Calculated properties

Task: estimate the DFT (PBE) result for orthorhombic AuAg₂Sn [Pmm2, #25] (remark: doubtful: it includes the strain energy of another functional's geometry).
Answer: formation energy 0.07 eV/atom

Task: estimate the DFT (PBEsol) result for hexagonal AgAl [P6₃/mmc, #194] (lattice parameters set to CoAl values).
Answer: resistivity times mean free path, ρλ (along c) 9.000 10⁻¹⁶ Ω m²

Q: What does SevenNet-0 (machine-learned potential) give for SrMnPt [Imma] (remark: not the ground state)?
A: The shear modulus (Hill average) is 22.83 GPa and the Young's modulus (Hill average) is 61.80 GPa.

Q: What does DFT (PBE) give for SnSiO4 [C2221] (+2.4% uniaxial strain along [100])?
A: The longest distance from Si to its first shell of neighbours is 1.643 Å and the mean transverse strain is -0.501 %.

Q: What does DFT (PBEsol) give for orthorhombic ScTaO₄ [Cmc2₁, #36] (5 GPa)?
A: The lattice constant a is 3.712 Å, the lattice constant b is 15.21 Å, the lattice constant c is 5.132 Å, the density is 6.647 g/cm³ and the mean distance to the nearest neighbour is 1.941 Å.

Task: estimate the DFT (r2SCAN) result for Ba2PbHfO6 [Fm-3m] (on the lattice of Ba2PbTiO6).
Answer: lowest optical phonon at the zone centre (negative if imaginary) -90.66 cm⁻¹

Task: estimate the PET-OMat-S (machine-learned potential) result for cubic Sr₂TiSnO₆ [Fm-3m, #225] (lattice parameters set to Sr₂ZrSnO₆ values).
Answer: lowest optical phonon at the zone centre (negative if imaginary) -106.7 cm⁻¹

Q: What does DFT (PBE) give for a 2D slab of InSe?
A: The computed smallest direct gap is 1.463 eV.

Task: estimate the rev-vdW-DF2 result for Ge8S2Se5Te [Pm] (-1% uniaxial strain along [100]).
Answer: volume 23.5 Å³/atom

Q: What does SevenNet-0 (machine-learned potential) give for tetragonal Mo₆PtAl [P-4m2, #115] (uniaxial [100] strain of -1.5%)?
A: The energy relative to the unstrained cell is 4.519 meV/atom and the uniaxial stress, positive in tension is -5.987 GPa.

Q: What does DFT-LDA give for CsGaF4 [I-4m2]?
A: The electron effective mass is 0.57 m_e.

Task: estimate the DFT (PBEsol) result for hexagonal BaTiS₃ [P6₃/mmc, #194].
Answer: density 4.251 g/cm³, mean distance to the nearest neighbour 2.596 Å, lattice constant a 6.654 Å, lattice constant c 5.732 Å and mean distance from the Ti site to its 6 nearest neighbours 2.413 Å
Experimentally, it has a = 6.743, c = 5.832 Å (2H-BaNiO3 type).

Task: estimate the rev-vdW-DF2 result for monoclinic Cu₃GeO₄ [Cm, #8].
Answer: density 6.045 g/cm³, mean distance to the nearest neighbour 1.935 Å, lattice constant a 5.424 Å, lattice constant b 3.906 Å, lattice constant c 8.904 Å and β of the conventional cell 107.6 °

Q: What does MACE-MPA-0 (machine-learned potential) give for orthorhombic Ti₃VO₈ [Cmmm, #65] (+2.4% (100) biaxial strain, out-of-plane dimension fixed)?
A: The energy relative to the unstrained cell is 19.93 meV/atom and the mean in-plane stress, positive in tension is 11.84 GPa.

Q: What does PBEsol+D3(BJ) give for a sheet of In2Sb2STe5?
A: The formation energy is -0.09 eV/atom.

Task: estimate the WC result for hexagonal PdSb [P6₃/mmc, #194] (hexagonal wurtzite as starting point) (remark: doubtful: it includes the strain energy of another functional's geometry).
Answer: energy relative to the P63/mmc structure 317.2 meV/atom

Task: estimate the GW (G0W0@PBE) result for SnSiGe2O8 [P-1] (+1% biaxial strain in the (001) plane).
Answer: computed smallest direct gap 3.774 eV

Task: estimate the SevenNet-0 (machine-learned potential) result for orthorhombic Ru₁₁Co [Pmm2, #25].
Answer: lowest optical phonon at the zone centre (negative if imaginary) -95.67 cm⁻¹

Q: What does SevenNet-l3i5 (machine-learned potential) give for Ge7C [P-43m]?
A: The shear modulus (Hill average) is 19.66 GPa, the Young's modulus (Hill average) is 53.32 GPa, the elastic constant C11 is 81.95 GPa, the elastic constant C12 is 51.76 GPa and the elastic constant C44 is 23.46 GPa.

Q: What does r2SCAN+D3(BJ) give for trigonal Ga₆Al₂TeSe₇ [P3m1, #156]?
A: The lattice constant a is 3.792 Å, the lattice constant c is 32.48 Å, the density is 4.733 g/cm³, the mean distance to the nearest neighbour is 2.462 Å, the shortest distance from Al to its first shell of neighbours is 2.450 Å and the longest distance from Al to its first shell of neighbours is 2.482 Å.

Q: What does WC give for trigonal Al₃PAs₂ [P3m1, #156]?
A: The transverse speed of sound in a polycrystal is 3.555 km/s and the elastic Debye temperature is 419.9 K.

Q: What does r2SCAN+rVV10 give for cubic NdVO₃ [Pm-3m, #221]?
A: The density of states within about 0.2 eV of the Fermi level is 1.449 states/eV per atom, the spin polarisation near the Fermi level is 99.67 % and the largest spin moment on one atom is 3.083 μB.

Task: estimate the DFT (PBE) result for tetragonal EuNi₂Ge₂ [I4/mmm, #139] (uniaxial [110] strain of -0.5%).
Answer: computed band gap 0.00 eV

Task: estimate the DFT (PBE) result for HTT La₂CuO₄ ((110) plane strained biaxially by +1.2%).
Answer: volume 13.9 Å³/atom
Measurements on unstrained La2CuO4 (Cmce) find a volume of 13.63 Å³/atom (diffraction).